Calculated properties

We ran r²SCAN+rVV10 on BaCuScSe3 (Cmcm) and found that its volume per atom is 23.8 Å3/atom.

When bismuth metasilicate (Cmc21) is calculated with DFT-HSE06, the volume per atom is 14.1 Å3/atom.

Measurements on La3Co2Sn7 (Cmmm) find a volume of 24.28 Å³/atom (diffraction). We ran DFT-PBEsol on La3Co2Sn7 (Cmmm) and found that its volume per atom is 23.8 Å3/atom.

When BSe (R-3m) is calculated with DFT-r2SCAN, the volume per atom is 17.1 Å3/atom.

We ran DFT-r2SCAN on RuAsTe (P21/c) and found that its volume per atom is 19.9 Å3/atom.

When YNi3Sn2 (P-62m) is calculated with DFT-r2SCAN, the volume per atom is 17.3 Å3/atom.

When TiNb4C4 (Cm) is calculated with DFT-r2SCAN, the volume per atom is 12.2 Å3/atom.

When Bi7Cd16GaSb8O48 (R3) is calculated with r²SCANh, the volume per atom is 13.4 Å3/atom.

We ran DFT-r2SCAN on BaSi3O4 (P-62c) and found that its volume per atom is 15.2 Å3/atom.

We ran DFT-r2SCAN on Zr2Nb2Pt (I4/mmm) and found that its volume per atom is 19.0 Å3/atom.

We ran HSEsol on Cu7In8SnTe16 (I-4) and found that its volume per atom is 30.8 Å3/atom.

Experiment gives CrCoPt2 (P4/mmm) a volume of 13.66 Å³/atom (diffraction). When CrCoPt2 (P4/mmm) is calculated with DFT-r2SCAN, the volume per atom is 13.9 Å3/atom.

In the lab, KZn(HPO4)(H2PO4)·H2O (P-1) shows a volume of 11.41 Å³/atom (298 K, diffraction). When KZn(HPO4)(H2PO4)·H2O (P-1) is calculated with r²SCAN+rVV10, the volume per atom is 10.8 Å3/atom.

When Hf2WO6 (C2/m) is calculated with r²SCAN+U+rVV10, the volume per atom is 11.9 Å3/atom.

We ran DFT-r2SCAN on Mg3ZnS4 (I-42m) and found that its volume per atom is 21.8 Å3/atom.

Experiment gives Tb3GaO6 (Cmc21) a volume of 13.64 Å³/atom (diffraction). We ran DFT-r2SCAN on Tb3GaO6 (Cmc21) and found that its volume per atom is 13.4 Å3/atom.

We ran r²SCAN+rVV10 on AgZn2InPo4 (I-42m) and found that its volume per atom is 33.8 Å3/atom.

When Ti3Sn (Pm-3m) (NM calculation) is calculated with r²SCAN+rVV10, the volume per atom is 17.8 Å3/atom.

We ran r²SCAN+D4 on Sb2S (P-3m1) and found that its volume per atom is 27.7 Å3/atom.

We ran r²SCAN+U on Li2Mn2(PO4)3 (P-1) and found that its volume per atom is 11.4 Å3/atom.

We ran r²SCAN+rVV10 on Cu2HgSnTe2S2 (P1) and found that its volume per atom is 25.0 Å3/atom.

We ran DFT-r2SCAN on VCrSi4 (P2) and found that its volume per atom is 12.1 Å3/atom.

When Ba8HfGe7O24 (P1) (NM calculation) is calculated with DFT-HSE06, the volume per atom is 17.4 Å3/atom.

We ran DFT-r2SCAN on LiCu2 (Fd-3m) and found that its volume per atom is 13.3 Å3/atom.